[hybrid DFT (HSE06)] CaCl6Zr in P-31c, #163: calculated bandgap = 4.85 eV
[DFT (r2SCAN)] GaGe4Ni3Y2 in P-4m2, #115: number of electrons in occupied 4d states per Y atom = 2.2, barycentre of the filled part of the Y 4d band referenced to the Fermi energy = -3.00 eV, number of electrons in occupied 3d states per Ni atom = 8.9, barycentre of the filled part of the Ni 3d band referenced to the Fermi energy = -2.25 eV, number of electrons in occupied 4s states per Ga atom = 1.0, barycentre of the filled part of the Ga 4s band referenced to the Fermi energy = -8.07 eV
[DFT (r2SCAN)] Ba3RhZn3 in C2/m, #12: plasma frequency ωp = 2.27 eV, Fermi-surface rms average of vF = 3.28 ×10⁵ m/s, product of resistivity and mean free path = 33.5 ×10⁻¹⁶ Ω m², lowest plasma frequency ωp = 1.80 eV, maximum plasma energy ħω_p = 2.72 eV, ρλ along the most favorable axis = 24.9 ×10⁻¹⁶ Ω m²
[DFT (r2SCAN)] Na3AsOS3 in Cmc21: b-axis hole effective mass = 3.9 m0, effective hole mass parallel to a = 5.7 m0, hole mass parallel to the c-axis = 15 m0
[DFT (r2SCAN)] Cu2Sc3Zn7 in R-3m, #166: incompressibility = 101 GPa
[DFT (r2SCAN)] Rh9PdPt2 in P4/mmm: atomic volume = 14.1 Å3/atom
[r2SCAN+rVV10] KNaHfTe3 in C2/m: formation energy relative to the convex hull = 5 meV per atom, cohesive energy (E_coh) = 3.85 eV per atom, calculated density = 5.42 g/cm3, ΔHf (incl. SOC) = -1.132 eV per atom
[hybrid DFT (HSE06)] Bi2Te3 in R-3c, #167: calculated bandgap = 0.82 eV; vs measured: Bi2Te3 (rhombohedral, R-3m): band gap 0.14 eV (ceramic, 300 K, FTIR optical absorption)
[DFT (r2SCAN)] apatite-type Ba5FO12V3: electron eff. mass (ab plane) = 47 m0, c-axis electron effective mass = 5.9 m0
[hybrid DFT (HSE06)] ordered PbSe0.25S0.75 in R-3m, #166: calculated bandgap = 0.78 eV
[r2SCAN+rVV10] C6H12O2N2 in P-1, #2: shortest H–N bond length = 1.02 angstrom, shortest C–H bond length = 1.09 angstrom, shortest C–O bond length = 1.25 angstrom
[DFT (r2SCAN)] Al2Co9Ta in P4/mmm, #123: resistivity × MFP, worst axis = 25.6 ×10⁻¹⁶ Ω m², transport spin polarisation = 45 %
[DFT (r2SCAN)] EuKS4Si in P21/m, #11 (remark: elastically unstable): calculated density = 3.26 g/cm3; vs measured: EuKS4Si (monoclinic): density 3.345 g/cm³ (170 K, calculated from X-ray cell, X-ray diffraction)
[r2SCAN+rVV10] C4H5EuN2O7S in P21/c, #14, 151Eu Mössbauer spectroscopy: isomer shift at Eu nuclei (EuF3 standard) = 0.9 mm/s
[r2SCAN+rVV10] AgTe2 in P63/mmc, #194: width of the hyperbolic region = 0.03 eV, average interband dielectric loss factor ε″ over the 800–2500 nm band = 13
[DFT (r2SCAN)] AuCLa2Mn in P4/mmm, #123: number of electrons in occupied 5d states per Au atom = 9.6, barycentre of the filled part of the Au 5d band referenced to the Fermi energy = -4.71 eV, number of electrons in occupied 2p states per C atom = 3.4, barycentre of the filled part of the C 2p band referenced to the Fermi energy = -2.46 eV